DFT results

r²SCAN+rVV10 run on cubic Fe₄Co₃Mn in Im3̄m finished: net moment = 2.41 μB/atom
revTPSS run on Mn2CuAuIn8 in P422 finished: net moment = 0.02 μB/atom
PBE run on rhombohedral AuAlO₂ in R3̄m, external pressure of 6 GPa finished: volume = 10.9 Å³/atom
PBEsol run on indium monophosphide (InP), (001)-plane biaxial strain: +1%, cell clamped out of plane finished: calculated smallest direct gap = 0.207 eV; vs expt.: unstrained InP (zincblende, F-43m): band gap 1.42 eV
PET-OMat-S (machine-learned potential) run on B2 RhAl in Pm-3m finished: volume = 13.5 Å³/atom
PBEsol run on Rb₂AgInCl₆ double perovskite, -0.5% (001) biaxial strain finished: volume = 27.2 Å³/atom
MACE-MPA-0 (machine-learned potential) run on rhombohedral Al₂PSb in R3m, +1% (0001) biaxial strain finished: volume = 25.1 Å³/atom
PET-MAD-S 1.6 (machine-learned potential) run on orthorhombic Ti₃Nb₃Ga₂ in Pmm2 finished: lowest optical phonon at the zone centre (negative if imaginary) = 78.21 cm⁻¹
r2SCAN run on rhombohedral Sc₂In₂Al₃N₇ in R3m finished: volume = 10.4 Å³/atom
MACE-MPA-0+D3(BJ) (machine-learned potential) run on Mg4GeSiO8 in F-43m finished: energy of formation = -2.79 eV/atom
r²SCAN+rVV10 run on ZrGa2-type TiAl₂, [100] axis strained uniaxially by -2.4% finished: density of states within about 0.2 eV of the Fermi level = 0.384 states/eV per atom
PBEsol run on orthorhombic W₂MoO₉ in Cmmm, (001)-plane biaxial strain: +2%, cell clamped out of plane finished: mean distance to the nearest neighbour = 1.916 Å, shortest distance from O to its first shell of neighbours = 1.901 Å, longest distance from O to its first shell of neighbours = 1.937 Å
LDA run on orthorhombic tantalum(V) oxide (Ta₂O₅) in Cmmm, [010] axis strained uniaxially by +2% finished: volume = 13.5 Å³/atom; vs expt.: unstrained Ta2O5 (Pmmm): volume 12.73 Å³/atom (diffraction)
PET-OMat-S (machine-learned potential) run on monoclinic W₃Co₃SnGeSi₂ in Pm finished: lowest optical phonon at the zone centre (negative if imaginary) = 74.47 cm⁻¹
PBEsol run on cubic sodium hexafluorobismuthate (NaBiF₆) in Fm3̄m (remark: doubtful) finished: hole mass (harmonic mean over directions) = 5.040 m_e
rev-vdW-DF2 run on SbB2N3 in P3m1 finished: density of states within about 0.4 eV of the Fermi level = 0.105 states/eV per atom